| Compound | Symmetry | Case | Functional | Remark | Mean atomic volume [Å^3/atom] | lab value |
|---|---|---|---|---|---|---|
| B2 CoFe | Pm$\bar{3}$m | uniaxially strained by -1% along [110] | PBE | - | 11.4 | unstrained CoFe (Pm-3m): volume = 11.66 Å³/atom (diffraction) |
| PbMg$_{2}$Se$_{3}$ | P$\bar{3}$m1 | - | PET-MAD-S 1.6 (machine-learned potential) | - | 23.4 | - |
| Li$_{16}$TaNbP$_{8}$O | R3 | (0001) in-plane biaxial strain of +1.5% | PBEsol | - | 16.0 | - |
| GeSiP$_{2}$Cl$_{2}$ | Pmm2 | - | PBE+D3(BJ) | - | 23.6 | - |
| Fe$_{8}$Ni$_{15}$C$_{6}$ | Fm$\bar{3}$m | - | PBE | - | 9.6 | - |
| Ti (titanium) | Im$\bar{3}$m | 6 GPa | GFN1-xTB (tight binding) | - | 17.1 | Ti (Im-3m) at ambient pressure: volume = 17.68 Å³/atom (298 K, diffraction) |
| terbium iron arsenide (TbFe4As2) | P42/mnm, tetragonal | - | PBE | - | 14.5 | - |
| NiCu | P-6m2 | - | PBEsol | - | 10.8 | - |
| SnPt2Se6 | P-3m1 | +2% biaxial strain in the (0001) plane | r2SCAN+D3(BJ) | - | 22.9 | - |
| AgCu$_{2}$Sn | Fm$\bar{3}$m | (111) in-plane biaxial strain of +4.5% | PBE | - | 17.3 | - |
| ordered Sn$_{0.5}$Si$_{0.5}$O$_{2}$ | F222 | - | rigid-ion Morse (force field) | - | 18.2 | - |
| ordered MoS$_{1.5}$Se$_{0.5}$ | P3m1 | - | GFN1-xTB (tight binding) | doubtful: it relaxed to a cell whose proportions differ from the given one's by over 8% | 18.5 | - |
| SnO$_{2}$ (stannic oxide) | P6$_{4}$22 | - | rigid-ion Morse (force field) | - | 24.0 | SnO2 (P42/mnm): volume = 11.92 Å³/atom (diffraction) |
| SnGeSb$_{4}$Te$_{8}$ | Cm | uniaxially strained by -1% along [001] | PBE | - | 34.3 | - |
| LaMnSi$_{2}$ | Cmcm | (100) in-plane biaxial strain of -3% | PET-OMat-S (machine-learned potential) | - | 17.9 | unstrained LaMnSi2 (Cmcm): volume = 18.86 Å³/atom (293 K, diffraction) |
| ordered PbSe$_{0.5}$Te$_{0.5}$ | R$\bar{3}$m | - | AM05 | - | 31.7 | - |